DFT results

| compound | symmetry | experimental value | functional | average volume per atom [A^3/atom] |
|---|---|---|---|---|
| tetragonal CsRb3Pt2Cl12 (cesium rubidium platinum chloride) | P-4m2 | - | MACE-MPA-0 (machine-learned potential) | 31.8 |
| tetragonal NaLiGa2S4 (sodium lithium gallium sulfide) | I-4 | - | PW91 | 22.3 |
| triclinic intermetallic Li9Al4 | P-1 | Li9Al4 (C2/m): volume 17.16 Å³/atom (298 K, diffraction) | DFT (PBE) | 16.7 |
| NaAgGeS3 | P21 | - | DFT (PBE) | 24.5 |